| Compound | Symmetry | Theory | Result | lab value |
|---|---|---|---|---|
| NaCl-type scandium arsenide | - | PBE | volume 20.7 Å³/atom | volume = 20.39 Å³/atom (diffraction) |
| N$_4$NbTaTi$_2$ | Cmmm | r2SCAN+D3(BJ)-ATM+SOC | density of states within about 0.2 eV of the Fermi level 0.419 states/eV per atom | - |